O4SiSn(010) (space group No. 18), 4.9 Å thin film by r2SCAN → CBM depth below vacuum 4.76 eV
alpha-sodium disulfide(10-10), 4.4 Å thin film by PBE0@PBE → CBM depth below vacuum 1.44 eV
CdMg4Se5(11-20) (space group No. 160), 4.3 Å thin film by LAK → CBM depth below vacuum 3.31 eV
alpha-cristobalite-like carbon dioxide(001) (space group No. 92), 7.0 Å thin film by PBE+D4 → CBM depth below vacuum 3.74 eV
zinc-blende InP (space group F-43m), (110) surface, 8.4 Å film by PBE0@PBE → CBM depth below vacuum 3.52 eV; vs lab value: electron affinity = 4.4 eV ((110) face, derived from the photoelectric threshold)
As2GaIn(100) (space group No. 31), 8.3 Å thin film by PW91 → CBM depth below vacuum 3.94 eV
Ag2Cl6Re (space group No. 148), two-dimensional (2D) nanosheet, 2L by LDA → CBM depth below vacuum 5.89 eV
MgZnO2 (space group P3m1), (11-20) surface, 4.9 Å film by PBEsol → CBM depth below vacuum 3.46 eV